LiSrBS3 (Pnma): theory against experiment

Volume. Calculations give 20.29 Å³/atom with r²SCAN and 19.9 Å³/atom with r2SCAN+rVV10. In the lab it is 20.16 Å³/atom (diffraction).